DFT results

According to r2SCAN meta-GGA, Zn4HfN4 (space group R-3m) has a formation energy of -0.41 eV/atom.

At the r2SCAN meta-GGA level, CaSiO2 (space group Imma) shows a formation energy of -2.54 eV/atom.

According to r2SCAN meta-GGA, Ca2MgO3 (space group Pmn2_1, #31) has a formation energy of -3.08 eV/atom.

According to r2SCAN meta-GGA, NbMoSn2 (space group P-1) has a formation energy of -0.03 eV/atom.

According to r2SCAN meta-GGA, Ta7Ir6Cu (space group P4/mmm) has a formation energy of -0.53 eV/atom.

According to r2SCAN+U, O8TaV3 (space group C2, #5) has a formation energy of -2.70 eV/atom.

According to r2SCAN meta-GGA, CuGe2N3 (space group Cmc2_1, #36) has a formation energy of -0.02 eV/atom.

According to DFT (PBEsol), Co3Rh5 (space group C2/m) has a formation energy of 0.11 eV/atom.

At the r2SCAN meta-GGA level, GaSn5Sr (space group R3m, #160) shows a formation energy of -0.25 eV/atom.

According to r2SCAN+rVV10, BiFMg2Se3 (space group Pc, #7) has a formation energy of -1.56 eV/atom.

At the DFT (PBEsol) level, B2BeFe (space group Amm2, #38) shows a formation energy of -0.23 eV/atom.

At the r2SCAN+rVV10 level, BaK2Te2 (space group P4/nmm, #129) shows a formation energy of -1.50 eV/atom.

At the r2SCAN meta-GGA level, N5ScZr3 (space group Cmcm, #63) (without spin polarization) shows a formation energy of -1.84 eV/atom.

At the r2SCAN+U level, NbNi2O6Sc (space group R3, #146) shows a formation energy of -2.51 eV/atom.

According to r2SCAN+rVV10, MgCoS2 (space group Pmn21) has a formation energy of -1.08 eV/atom.

At the r2SCAN+rVV10 level, Bi2Se5Te (space group P-3, #147) shows a formation energy of -0.27 eV/atom.

At the r2SCAN+rVV10 level, Zn10Fe3P11S36 (space group P1) shows a formation energy of -0.50 eV/atom.

According to r2SCAN+rVV10, CdI2-type Te2Zr has a formation energy of -1.06 eV/atom. In experiments on Te2Zr (P-3m1), the formation enthalpy is -1.016 eV/atom (powder, 298.15 K, fluorine combustion calorimetry).

At the r2SCAN meta-GGA level, Ag3Ba3V4 (space group P-1, #2) shows a formation energy of -0.09 eV/atom.

According to r2SCAN+U+rVV10, CoO6SnY2 (space group P2_1/c, #14) has a formation energy of -2.85 eV/atom.

At the r2SCAN meta-GGA level, Ge2SnZr (space group Cmcm, #63) shows a formation energy of -0.36 eV/atom.

At the r2SCAN+rVV10 level, O7Ru2Ti (space group P4_2/mmc, #131) shows a formation energy of -1.64 eV/atom.

At the r2SCAN meta-GGA level, Cu2O5Zr (space group C2/m, #12) shows a formation energy of -1.62 eV/atom.

According to r2SCAN meta-GGA, BeN2P (space group P2_1/c, #14) has a formation energy of -0.88 eV/atom.